Compound & Symmetry & Case & measured & Method & Calculated bandgap [eV] \\
\hline
Ti4Ta4Se3S & I4mm & - & - & HSEsol & 0.00 \\
ClTl & Cmcm, #63 & - & ClTl (cubic, Pm-3m): band gap = 3.2 eV & rev-vdW-DF2 & 2.27 \\
HfZrO4 & I-4m2 & -1.5% biaxial strain in the (001) plane & - & PBEsol & 4.22 \\
YSc2InN4 & Pmm2 & - & - & PBEsol & 0.68 \\
Mo5NbW2 & I4/mmm, #139 & - & - & HISS & 0.00 \\
Hf2VAu & P4/mmm & - & - & r2SCAN & 0.00 \\
YSc3Al4Sn4 & Cm & - & - & HSE06 & 0.00 \\
Ba2GeO6Ti & Fm-3m, #225 & in the Sr2TiGeO6 lattice & - & M06-2X & 8.21 \\
AsLiO4Zn & I-4, #82 & - & - & r2SCANh & 4.75 \\
Mo3Cr & Pm-3n & - & - & PBEsol & 0.00 \\
MgS2 & Pa-3 & - & - & r2SCAN+D3(BJ) & 2.85 \\
Al2GaInN4 & I-4, #82 & (001)-plane biaxial strain: +3%, cell clamped out of plane & - & DD-r2SCANH & 3.29 \\
Al2CaS4 & I422, #97 & - & Al2CaS4 (Fddd): band gap = 4.63 eV (single crystal, 300 K, optical energy gap) & TASK & 4.89 \\
CoNbTi4 & P4/mmm, #123 & [001], [100] shear strain component = +4.5% & - & HSEsol & 0.00 \\
wurtzite CdSe & - & - & band gap = 1.7 eV (300 K) & LDA & 0.43 \\
NaGaPbO4 & I-4 & on the lattice of NaGaGeO4 & - & HSE06 & 3.07 \\
CaMg2N2 & P-3m1, #164 & - & band gap = 3.2 eV (trigonal P-3m1, powder, 300 K, diffuse reflectance) & HSE06 & 3.28 \\
GaAl3N4 & R-3m & - & Al0.75Ga0.25N (alloy, wurtzite, P63mc): band gap = 5.25 eV (film, 300 K, deep-UV photoluminescence) & r2SCAN+D3(BJ) & 3.83 \\
AlPdRh2 & P4/mmm, #123 & in the Rh2CuAl lattice & - & r2SCAN & 0.00 \\
Sn6Si3Ge & R3m & - & - & HSE06 & 0.16 \\
S2SeTeW2 & Cm, #8 & -1% strain applied along the [001] axis & - & HSE12s & 0.85 \\
Al2MgO6Ti & R3, #146 & -1.2% strain applied along the [0001] axis & - & evGW0@PBEsol & 6.64 \\
BaCu2O2 & I4_1/amd, #141 & - & - & r2SCAN+D4 & 1.58 \\
BeS3TeZn3 & R3m, #160 & - & - & GW (G₀W₀@r2SCAN) & 2.79 \\